Simulation summary

PBEsol predicts that Zn3MoN4 in Pmn21 has a volume of 12.0 Å³ per atom. When it is measured, the volume is 12.33 Å³/atom (295 K, diffraction).
PET-OMat-S (machine-learned potential) gives Ag3Zn in Pm-3m a volume of 17.0 Å³ per atom.
LDA gives AuBrCa2O2 in R-3m a volume of 18.7 Å³ per atom.
r²SCAN predicts that O6PbSr2Ti in Fm-3m has a volume of 13.4 Å³ per atom.
PET-OMat-S (machine-learned potential) predicts that YCu4Zn2 in I4/mmm has a volume of 14.8 Å³ per atom.
MACE-MPA-0 (machine-learned potential) predicts that YbNi4Zn in F-43m has a volume of 13.3 Å³ per atom.
PBEsol gives HgTe4Zn3 in R3m a volume of 29.5 Å³ per atom.
PET-MAD-S 1.6 (machine-learned potential) gives RuTi3 in Immm (+1% biaxial strain in the (001) plane) a volume of 16.1 Å³ per atom.
r²SCAN gives Sr2Cd3O5 in Immm a volume of 15.3 Å³ per atom.
SG4 gives CoPtNiSi3 in R3m a volume of 13.3 Å³ per atom.
r2SCAN+rVV10 predicts that Ni3Zr in Fmmm has a volume of 12.8 Å³ per atom. Measurements on Ni3Zr (P63/mmc) find a volume of 13.27 Å³/atom (diffraction).
HSE06 predicts that BeHg3S4 in I-42m (-1% biaxial strain in the (001) plane) has a volume of 22.2 Å³ per atom.
HSE06 predicts that AlHfTi6 in P-6m2 has a volume of 17.7 Å³ per atom.
SevenNet-0 (machine-learned potential) gives Ba4As2HBr in R-3m (-1.5% biaxial strain in the (0001) plane) (remark: doubtful: it relaxed to a cell whose proportions differ from the given one's by over 8%) a volume of 34.7 Å³ per atom.
SG4 gives GeNiZr half-Heusler (-1.5% biaxial strain in the (001) plane) a volume of 16.1 Å³ per atom.
TPSS predicts that LiScPtSn in F-43m (+3% biaxial strain in the (001) plane) has a volume of 17.6 Å³ per atom.